Computed values

monoclinic Zn2GaAl3O8 (No. 8) was studied in MACE-MPA-0 (machine-learned potential), where its shear modulus (Hill average) equals 67.53 GPa and its Young's modulus (Hill average) equals 180.2 GPa.

Within SevenNet-0 (machine-learned potential), orthorhombic TaRuO4 (No. 31) is found to have a shear modulus (Hill average) of 58.61 GPa, a Young's modulus (Hill average) of 160.7 GPa, a Poisson's ratio (Hill average) of 0.371, a longitudinal speed of sound in a polycrystal of 5.860 km/s, a transverse speed of sound in a polycrystal of 2.657 km/s and an elastic Debye temperature of 394.7 K.

Within PBE, cubic SrZrO3 (Pm-3m) is found to have a shear modulus (Hill average) of 89.79 GPa, a Young's modulus (Hill average) of 225.4 GPa, an elastic constant C11 of 313.2 GPa, an elastic constant C12 of 73.35 GPa and an elastic constant C44 of 73.88 GPa. When SrZrO3 (perovskite, Pnma) is measured, the Young's modulus is 170 GPa.

Within PBE, hexagonal GaP is found to have a shear modulus (Hill average) of 50.77 GPa, a Young's modulus (Hill average) of 124.7 GPa, an energy relative to the zinc blende structure of 9.64 meV/atom, a Poisson's ratio (Hill average) of 0.228 and a Vickers hardness (empirical estimate) of 7.667 GPa. When GaP (F-43m) is measured, the shear modulus is 56.5 GPa, the Poisson's ratio is 0.31 (single crystal) and the nanoindentation hardness is 12.5 GPa. When GaP (zincblende, F-43m) is measured, the Young's modulus is 142.9 GPa (isotropic polycrystal average).

tetragonal ZrTaCu2 (No. 99) was studied in EAM (force field), where its shear modulus (Hill average) equals 40.13 GPa, its Young's modulus (Hill average) equals 109.5 GPa, its elastic constant C11 equals 227.6 GPa, its elastic constant C12 equals 51.63 GPa, its elastic constant C13 equals 121.3 GPa and its elastic constant C33 equals 161.0 GPa.

ScGaAl2N4 (P3m1) was studied in PET-OMat-S (machine-learned potential), where its shear modulus (Hill average) equals 83.85 GPa, its Young's modulus (Hill average) equals 215.1 GPa, its elastic constant C11 equals 296.7 GPa, its elastic constant C12 equals 108.5 GPa, its elastic constant C13 equals 96.84 GPa and its elastic constant C33 equals 287.6 GPa.

cubic CsF (No. 216) was studied in PET-OMat-S+D3(BJ) (machine-learned potential), where its shear modulus (Hill average) equals 2.02 GPa, its Young's modulus (Hill average) equals 5.82 GPa, its energy relative to the rocksalt structure equals 80.77 meV/atom, its Poisson's ratio (Hill average) equals 0.439, its longitudinal speed of sound in a polycrystal equals 2.298 km/s and its transverse speed of sound in a polycrystal equals 0.757 km/s. As measured, CsF (Fm-3m) has a Poisson's ratio of 0.318 (Voigt-Reuss-Hill average of Haussühl's measured elastic constants). As measured, CsF (NaCl structure, Fm-3m) has a shear modulus of 9.61 GPa (polycrystal, 298 K, Voigt-Reuss-Hill average of single-crystal constants, from single-crystal elastic constants) and a Young's modulus of 25.41 GPa (polycrystal, 298 K, Voigt-Reuss-Hill average of single-crystal constants, from single-crystal elastic constants).

Within PET-MAD-S 1.6 (machine-learned potential), cubic MgAg2 (No. 227) is found to have a shear modulus (Hill average) of 23.76 GPa, a Young's modulus (Hill average) of 64.24 GPa, an elastic constant C11 of 91.91 GPa, an elastic constant C12 of 62.47 GPa, an elastic constant C44 of 32.75 GPa and a Poisson's ratio (Hill average) of 0.352.

rhombohedral In3Al4P4As3 (No. 160) was studied in MACE-MPA-0 (machine-learned potential), where its shear modulus (Hill average) equals 31.78 GPa, its Young's modulus (Hill average) equals 83.61 GPa, its elastic constant C11 equals 128.3 GPa, its elastic constant C12 equals 55.03 GPa, its elastic constant C13 equals 43.74 GPa and its elastic constant C33 equals 137.8 GPa.

Within rigid-ion Morse (force field), rhombohedral Mg3Zn2O5 (No. 166) is found to have a shear modulus (Hill average) of 105.4 GPa, a Young's modulus (Hill average) of 263.8 GPa, an elastic constant C11 of 320.4 GPa, an elastic constant C12 of 107.7 GPa, an elastic constant C13 of 101.9 GPa and an elastic constant C33 of 326.5 GPa.

Pb2NCl (R-3m) was studied in PET-OMAD-S (machine-learned potential), where its shear modulus (Hill average) equals 22.52 GPa, its Young's modulus (Hill average) equals 59.78 GPa, its elastic constant C11 equals 80.77 GPa, its elastic constant C12 equals 36.45 GPa, its elastic constant C13 equals 46.42 GPa and its elastic constant C33 equals 109.6 GPa.

rhombohedral CdZn3S3Se (No. 160) was studied in Stillinger-Weber (force field), where its shear modulus (Hill average) equals 37.03 GPa, its Young's modulus (Hill average) equals 96.59 GPa, its elastic constant C11 equals 134.6 GPa, its elastic constant C12 equals 58.09 GPa, its elastic constant C13 equals 53.50 GPa and its elastic constant C33 equals 141.0 GPa.

HgZnSSe (Pmm2) (on the lattice of CdZnSSe) was studied in MACE-MPA-0 (machine-learned potential), where its shear modulus (Hill average) equals 17.78 GPa, its Young's modulus (Hill average) equals 48.27 GPa, its Poisson's ratio (Hill average) equals 0.357, its longitudinal speed of sound in a polycrystal equals 3.567 km/s, its transverse speed of sound in a polycrystal equals 1.680 km/s and its elastic Debye temperature equals 192.9 K.

rhombohedral Ni4AgCuSn2 (No. 166) was studied in MACE-MPA-0 (machine-learned potential), where its shear modulus (Hill average) equals 29.14 GPa, its Young's modulus (Hill average) equals 81.78 GPa, its elastic constant C11 equals 229.1 GPa, its elastic constant C12 equals 112.1 GPa, its elastic constant C13 equals 88.57 GPa and its elastic constant C33 equals 229.0 GPa.

monoclinic Ta2WPtSi4 (No. 6) was studied in PET-OMat-S (machine-learned potential), where its shear modulus (Hill average) equals 46.29 GPa and its Young's modulus (Hill average) equals 128.7 GPa.

Within PBEsol, CoIn3 (P63/mmc) is found to have a shear modulus (Hill average) of 5.44 GPa, a Young's modulus (Hill average) of 15.74 GPa, an elastic constant C11 of 46.39 GPa, an elastic constant C12 of 44.67 GPa, an elastic constant C13 of 41.31 GPa and an elastic constant C33 of 145.5 GPa.